## Al2AsSb [P-4m2]
PBEsol+D3(BJ)+SOC results
theoretical direct band gap: 0.457 eV

## Li₂O₃V [Cc], spins antiparallel between neighbouring (100) planes
GGA-PBE results
cell volume per atom: 8.5 Å³/atom

## WMo3S5Se3 [Pm], +6.75% shear strain between [010] and [001]
PBE0@PBE results
theoretical bandgap energy: 1.85 eV

## Cl₆InK₃ [Fm3̄m], at 1.5 GPa
r²SCAN results
average electron effective mass: 0.51 m₀

## Co₂Ni₃Tb [Cmmm]
GGA-PBEsol results
a: 4.693 Å
b-axis lattice constant: 8.443 Å
cell length c: 3.920 Å
theoretical density: 9.684 g/cm³
mean nearest-neighbour distance: 2.437 Å
d_min(Tb–first shell): 2.746 Å

## Cr₅Te₈ [P3̄m1]
PET-OMat-S (machine-learned potential) results
cell volume per atom: 25.2 Å³/atom

## Ge₃Ni₆Si₃Ta [P6̄m2]
GGA-PBEsol results
remark: doubtful: the average over energy may be far from the value at the Fermi level itself, and can even change the other way
electronic density of states near the Fermi level (within about 0.4 eV): 0.530 states/eV per atom

## ordered PtGe₀.₅Si₀.₅ [P4/mmm], at 8 GPa
GGA-PBE results
remark: doubtful
a: 2.996 Å
cell length c: 6.659 Å

## Li₂NbNi₃O₈ [P6₃mc]
r²SCAN results
highest spin moment of any atom: 0.960 μ_B

## AlB5N6 [P-62m]
PBE0 results
theoretical direct band gap: 5.930 eV

## NaCrO₂ (sodium chromite) [C2/m], at 4.5 GPa
WC results
magnetic moment: 0.00 μ_B/atom

## KLaO₆Sn₂ [Amm2], at 4 GPa
SevenNet-0+D3(BJ) (machine-learned potential) results
cell volume per atom: 13.2 Å³/atom

## Al4SbAs3 [P-43m]
GFN1-xTB (tight binding) results
incompressibility: 68 GPa

## O₂SnZn [P4mm]
SevenNet-0+D3(BJ) (machine-learned potential) results
remark: doubtful: it relaxed to a cell whose proportions differ from the given one's by over 8%
cell volume per atom: 15.1 Å³/atom

## Ru₂TiW [P4/mmm]
PET-OMat-S (machine-learned potential) results
shear modulus (VRH average): 107.9 GPa
aggregate Young's modulus Y (VRH): 282.9 GPa
stiffness matrix element C11: 413.8 GPa
stiffness matrix element C12: 146.6 GPa
stiffness matrix element C13: 192.2 GPa
stiffness matrix element C33: 356.5 GPa

## Au₃Bi₂K₃ [P6̄m2]
r²SCAN results
heat of formation: -0.08 eV atom⁻¹

## NbO₆Pb₂Zr [P4/mmm]
GGA-PBEsol results
cell volume per atom: 13.7 Å³/atom

## CGeO₈Si₂ [P3], at 10 GPa
r²SCAN results
directionally averaged hole effective mass (harmonic mean): 1.795 m₀

## stishovite (silica) [P4₂/mnm]
GW (G0W0@PBE) results
theoretical bandgap energy: 7.78 eV
measured: optical gap = 8.75 eV (single crystal, 290 K, optical absorption threshold)

## Al₈Mn₄Zr [I4/mmm]
GGA-PBE results
highest spin moment of any atom: 1.330 μ_B

## hexagonal diamond silicon [P6₃/mmc]
GGA-PBEsol results
longitudinal wave velocity of the polycrystalline aggregate: 8.659 km/s
transverse wave speed cT in a polycrystalline solid: 5.097 km/s
Debye temperature ΘD from the average sound velocity: 619.0 K
measured: Si (Fd-3m): longitudinal speed of sound = 8.43 km/s (approximate, anisotropic), transverse speed of sound = 5.84 km/s (approximate, anisotropic), Debye temperature = 658 K (value at 0 K)

## ordered Ge₀.₂Si₀.₈ [R3̄m], sheared by +5.4% between the [112̄0] and [11̄00] axes
GGA-PBEsol results
mean nearest-neighbour distance: 2.348 Å
d_min(Ge–first shell): 2.363 Å
d_max from Ge to its first coordination shell: 2.404 Å

## C₂MnO₆Zn [R3̄]
MACE-MPA-0 (machine-learned potential) results
shear modulus (VRH average): 43.29 GPa
aggregate Young's modulus Y (VRH): 114.5 GPa
stiffness matrix element C11: 193.7 GPa
stiffness matrix element C12: 89.35 GPa
stiffness matrix element C13: 65.47 GPa
stiffness matrix element C33: 152.6 GPa

## ordered Mg₀.₅Cd₀.₅S [R3m]
PBE+D3(BJ) results
theoretical direct band gap: 1.681 eV